Formula & Symmetry & System & Functional & Remark & Result & lab value \\
\hline
hexagonal PbTlGeO3F & P-6m2, hexagonal & at 15 GPa & LDA & - & calculated band gap 1.24 eV & - \\
monoclinic SnCd2Cu4SiS2Se6 & Cm, monoclinic & +2% uniaxial strain along [001] & HSE06 & - & longest distance from Sn to its first shell of neighbours 2.539 Å; mean transverse strain -0.677 % & - \\
blue gold (In2Au) & - & - & TM & - & volume 23.1 Å³ per atom & volume = 22.91 Å³/atom (diffraction) \\
tetragonal CuAg4Ba2Ge3 & P-4m2, tetragonal & +1.5% biaxial strain in the (001) plane & r2SCAN & - & calculated band gap 0.00 eV & - \\
cubic CoRb3H6 & Fm-3m, cubic & - & B1WC & - & calculated smallest direct gap 3.888 eV; median energy of the optical transitions 8.882 eV & - \\
monoclinic Hg2SO4 & P2/c, monoclinic & -2.4% uniaxial strain along [010] & r²SCAN+D3(BJ) & - & longest distance from S to its first shell of neighbours 1.506 Å & - \\
Ag7Sn & Fmmm & - & PBEsol & - & formation energy -0.03 eV per atom & - \\
fcc Ar & - & -0.8% biaxial strain in the (111) plane & r²SCAN+D3(BJ) & - & calculated smallest direct gap 9.584 eV & unstrained Ar (fcc, Fm-3m): band gap = 14.19 eV \\
trigonal KCsGe2As2 & P3m1, trigonal & - & PET-OMat-S+D3(BJ) (machine-learned potential) & without LO-TO splitting & highest zone-center phonon 252 cm⁻¹ & - \\
trigonal AlInPAs & P3m1, trigonal & +3% uniaxial strain along [1-100] & GFN1-xTB (tight binding) & - & energy relative to the unstrained cell 3.957 meV/atom; uniaxial stress, positive in tension 1.832 GPa & - \\
tetragonal ZnPd6Ta & P4/mmm, tetragonal & at 9 GPa & PET-OMat-S (machine-learned potential) & - & volume 14.6 Å³ per atom & - \\
cubic PdCs2H6 & Fm-3m, cubic & - & WC & - & volume 19.5 Å³ per atom & - \\
hexagonal SnTaSe2 & P6_3/mmc, hexagonal & - & HSE06 & - & lowest optical phonon at the zone centre (negative if imaginary) 14.07 cm⁻¹ & - \\
orthorhombic AlLa2Si & Amm2, orthorhombic & - & optB88-vdW & - & elastic Debye temperature 289.6 K & - \\
triclinic Ti2CaO5 & P-1, triclinic & on the lattice of CaGe2O5 & PBEsol & - & onset of strong absorption (10 per μm) 3.417 eV; reflectance at 589 nm 18.82 %; refractive index at 589 nm 2.532; extinction coefficient at 589 nm 0.000; refractive index at 193 nm 2.088; extinction coefficient at 193 nm 1.365 & - \\
L10 PtCo & P4/mmm, tetragonal & - & r2SCAN & - & magnetic moment 1.26 μB per atom & net moment = 1.2 μB/atom \\